With GGA-PBEsol, we obtain for S substituting for O (SO) in trigonal SrRuOsO6 (space group P312) (5.56% S) (remark: doubtful) a net spin magnetisation per cell of 0.000 μB and a highest spin magnetic moment among all atomic sites of 0.726 μB.
With PET-OMat-S (machine-learned potential), we obtain for a neutral Au antisite on the Ni site (AuNi) (5-fold site) in tetragonal Ca2AuNi3Ge4 (space group P-4m2) (30-atom cell, from the pure elements) a defect formation enthalpy ΔHf of 0.4 eV.
Calculations on the (110) tetragonal Nb3Au2 surface (space group I4/mmm) (4.8 Å film) with r²SCAN yield a work function Φ of 4.4 eV.
With DFT-LDA, we obtain for MoN (space group P3m1) an electronic DOS in a window of about ±0.4 eV centered on the Fermi energy of 0.555 states/eV per atom.
With GGA-PBEsol, we obtain for the (100) tetragonal NiCu2Al surface (space group I-4m2) (3.6 Å film) an electronic DOS in a window of about ±0.2 eV centered on the Fermi energy of 0.582 states/eV per atom.
With HSE, we obtain for Sb substituting for Zn (SbZn) in cubic Ra2ZnTeO6 (space group Fm-3m) (1 in 4) (remark: doubtful: it includes the strain energy of another functional's geometry) a substitution energy of 2.1 eV.
With AM05, we obtain for the (101) tetragonal Y8Al surface (space group I4/mmm) (8.7 Å film) (remark: doubtful: it includes the strain energy of another functional's geometry) a specific surface energy of 1.3 J m⁻².
With r²SCAN, we obtain for Sc4AgCu2Ga (space group R-3m) an E_form of -0.4 eV/atom.
With HSE, we obtain for Sb substituting for S (SbS) (site 1 of 2) in a sheet of ZrS2Br2 (25% Sb) a lattice parameter a of 6.909 Å, a lattice parameter b of 12.61 Å, a thickness t measured between outermost atomic centres of 4.276 Å, an average distance from the dopant site to its nearest neighbor of 2.382 Å and an areal strain based on area per atom of 5.554 %.
With optB88-vdW, we obtain for the (110) tetragonal Ti5NbCo4 surface (space group P4/mmm) (6.3 Å film) an electronic DOS in a window of about ±0.2 eV centered on the Fermi energy of 0.957 states/eV per atom, a near-EF spin polarization of 3.18 % and a highest spin magnetic moment among all atomic sites of 0.328 μB.
Calculations on the (11-20) trigonal MoZnInF6 surface (space group P312) (8.2 Å film) with HSE yield a specific surface energy of 0.5 J m⁻².
With HSE, we obtain for orthorhombic RbAlS2 (space group Ama2) a lattice parameter a of 5.811 Å, a lattice parameter b of 12.43 Å, a lattice parameter c of 7.182 Å, a volumetric mass density of 2.261 g/cm3, a mean nearest-neighbour distance of 2.527 Å and a mean separation ⟨d⟩ between sulfur and its 2 closest neighbors of 2.251 Å.
Calculations on the (110) tetragonal Ti2NbZn3 surface (space group P4/mmm) (6.0 Å film) with GGA-PBEsol yield an electronic DOS in a window of about ±0.2 eV centered on the Fermi energy of 1.305 states/eV per atom.
With r²SCAN, we obtain for V substituting for Ti (site 2 of 2) in D024 TiPd3 (space group P63/mmc) (1 in 12) (remark: doubtful: the run may have ended in a false, metastable or unconverged electronic or spin state) a substitution energy of 1.5 eV.
With HSE, we obtain for K substituting for Hf (KHf) in tetragonal HfNi2Si2 (space group I4/mmm) (1 in 5) an electronic DOS in a window of about ±0.4 eV centered on the Fermi energy of 0.368 states/eV per atom.
With DFT-LDA, we obtain for the (100) orthorhombic Ga2STe2 surface (space group Imm2) (12.3 Å film) (remark: doubtful: it includes the strain energy of another functional's geometry) a specific surface energy of 0.5 J m⁻².
Calculations on Re substituting for Nb in D022 NbPd3 (space group I4/mmm) (1 in 9) with GGA-PBEsol yield an electronic DOS in a window of about ±0.4 eV centered on the Fermi energy of 0.544 states/eV per atom.
Calculations on a neutral missing Ge atom (VGe) in hexagonal copper germanide (space group P6_3/mmc) (24-atom cell, Cu-rich) with MACE-MPA-0 (machine-learned potential) yield a defect formation enthalpy ΔHf of 1.0 eV.
Calculations on I substituting for At (IAt) in cubic francium astatide (space group Pm-3m) (1 in 16) with r²SCAN yield a substitution energy of -0.1 eV.
Calculations on Ni substituting for Co (NiCo) (next to 9 Co and 3 Ir) in rhombohedral IrCo2Ag (space group R-3m) (6.25% Ni) with GGA-PBEsol yield an electronic DOS in a window of about ±0.4 eV centered on the Fermi energy of 1.000 states/eV per atom, a near-EF spin polarization of -40.86 %, a net spin magnetisation per cell of 24.99 μB and a highest spin magnetic moment among all atomic sites of 1.690 μB.
Calculations on CsCl-type VRu with optB88-vdW yield an electronic DOS in a window of about ±0.4 eV centered on the Fermi energy of 1.728 states/eV per atom.
Calculations on the (100) monoclinic CsClF2 surface (space group C2/m) (12.5 Å film) with r²SCAN yield a mean nearest-neighbour distance of 2.139 Å, a geometric slab thickness excluding atomic radii of 10.51 Å and a minimum distance between any two atoms of 1.841 Å.
Calculations on tetragonal ordered Zr0.5Ti0.5O2 (space group I-4m2) with HSE yield a calculated Eg of 3.8 eV. Experimentally, Zr0.5Ti0.5O2 (alloy, Pbcn) has a band gap of 3.65 eV (diffuse reflectance at room temperature).
Calculations on MnGaAlO4 (space group Cmcm) with PBEsol+DMFT (remark: not the ground state) yield a maximum dynamically screened moment of a d shell in the paramagnetic state of 4.863 μB and a max. d-shell μ_inst of 4.876 μB.